Lattice constant a: calculated and measured

### BaBe2ZnB2O6F2 (P-3)
| source | value | notes |
|---|---|---|
| r2SCAN | 4.599 Å | calculated |
| HSE06 | 4.597 Å | calculated |
| measured | 4.6 Å | 293 K, X-ray diffraction |

### ThNF (R-3m)
| source | value | notes |
|---|---|---|
| HSE06 | 3.997 Å | calculated |
| r2SCAN | 4.008 Å | calculated |
| measured | 4.009 Å | - |

### Y2CdSe4 (Fd-3m)
| source | value | notes |
|---|---|---|
| LDA | 11.48 Å | calculated |
| measured | 11.66 Å | experimental value from ICSD |

### Lu2MnSe4 (Fd-3m)
| source | value | notes |
|---|---|---|
| PBEsol | 11.26 Å | calculated |
| measured | 11.4 Å | spinel |

### defect pyrochlore CsW2O6
| source | value | notes |
|---|---|---|
| PBEsol | 10.35 Å | calculated |
| PBE | 10.44 Å | calculated |
| LDA | 10.28 Å | calculated |
| measured | 10.321 Å | single crystal, 250 K, synchrotron single-crystal X-ray diffraction |

### Ca2Bi (I4/mmm)
| source | value | notes |
|---|---|---|
| PBEsol | 4.785 Å | calculated |
| PBE | 4.864 Å | calculated |
| measured | 4.72 Å | diffraction |

### HgCr2Se4 (Fd-3m)
| source | value | notes |
|---|---|---|
| PBE | 10.89 Å | calculated |
| PBE0 | 10.82 Å | calculated |
| LDA | 10.57 Å | calculated |
| HSE06 | 10.82 Å | calculated |
| r2SCAN | 10.83 Å | calculated |
| measured | 10.725 Å | spinel |
| measured | 10.743 Å | spinel |
| measured | 10.737 Å | cubic spinel, 300 K, X-ray diffraction |

### spessartine (Mn3Al2Si3O12)
| source | value | notes |
|---|---|---|
| PBEsol | 11.6 Å | calculated |
| HSE06 | 11.61 Å | calculated |
| PBE0 | 11.61 Å | calculated |
| r2SCAN | 11.61 Å | calculated |
| PBE | 11.73 Å | calculated |
| measured | 11.608 Å | 156 K, diffraction |
| measured | 11.615 Å | 261 K, diffraction |

### NaCl-type BaO
| source | value | notes |
|---|---|---|
| PBE0 | 5.531 Å | calculated |
| PBE | 5.572 Å | calculated |
| rVV10 | 5.577 Å | calculated |
| HSE06 | 5.531 Å | calculated |
| PBEsol | 5.489 Å | calculated |
| measured | 5.53 Å | rock salt |
| measured | 5.52 Å | - |
| measured | 5.523 Å | face-centred cubic |
| measured | 5.539 Å | NaCl type, 298 K |

### CsCl-type ThBi
| source | value | notes |
|---|---|---|
| PBEsol | 3.886 Å | calculated |
| r2SCAN | 3.939 Å | calculated |
| measured | 3.909 Å | quoted from Borzone et al. |

### MgS (F-43m)
| source | value | notes |
|---|---|---|
| PBE0 | 5.663 Å | calculated |
| PBEsol | 5.649 Å | calculated |
| HSE06 | 5.663 Å | calculated |
| LDA | 5.593 Å | calculated |
| r2SCAN | 5.662 Å | calculated |
| measured | 5.62 Å | zincblende |

### Bi4Te2S (R-3m)
| source | value | notes |
|---|---|---|
| r2SCAN+D3(BJ) | 4.342 Å | calculated |
| measured | 4.33 Å | X-ray diffraction |
| measured | 4.34 Å | joseite B |

### HfRhSn (P-62c)
| source | value | notes |
|---|---|---|
| r2SCAN | 7.326 Å | calculated |
| measured | 7.32 Å | single crystal, single-crystal X-ray diffraction |

### MnTe2 (Pa-3)
| source | value | notes |
|---|---|---|
| rev-vdW-DF2 | 6.599 Å | calculated |
| PBE | 6.681 Å | calculated |
| measured | 6.95 Å | C2 (pyrite type), diffraction |
| measured | 6.94 Å | cP12 |
| measured | 6.957 Å | cubic |
| measured | 6.954 Å | pyrite |

### SrZn2As2 (P-3m1)
| source | value | notes |
|---|---|---|
| PBE | 4.261 Å | calculated |
| r2SCAN | 4.218 Å | calculated |
| PBEsol | 4.19 Å | calculated |
| measured | 4.223 Å | powder X-ray diffraction |

### SiN2 (Pa-3)
| source | value | notes |
|---|---|---|
| HSE06 | 4.419 Å | calculated |
| r2SCAN | 4.44 Å | calculated |
| PBEsol | 4.441 Å | calculated |
| measured | 4.437 Å | - |